Calculated properties

crystal & symmetry & experiment & theory & remark & result \\
\hline
BaO₆SnTi₂ & P4/mmm & - & DFT-PBEsol & doubtful & hole conductivity effective mass (directional harmonic mean) 0.824 m0 \\
CoCu₃ & Cmmm & - & DFT-PBEsol & - & a 5.042 Å; b lattice parameter 7.184 Å; lattice parameter c 2.445 Å; ρ 9.358 g/cm^3; mean nearest-neighbor separation 2.445 Å; minimum distance from Cu to its nearest neighbors 2.445 Å \\
antiperovskite NSbSr₃ & Pm3̄m & band gap = 1.15 eV (powder, diffuse reflectance) & GW (G0W0 from PBE) & - & calculated Eg (direct) 0.622 eV \\
dhcp Co & - & Co (phase not stated): ordered moment = 1.71 μB (for Co, net of 3d and 4s parts, neutron diffraction) & DFT-PBEsol & - & DOS near EF (about ±0.2 eV) 0.886 states/eV per atom; Fermi-surface average of vF 3.320 10⁵ m/s; spin polarization near the Fermi level -62.93 %; largest local spin magnetic moment μ_spin 1.683 μB \\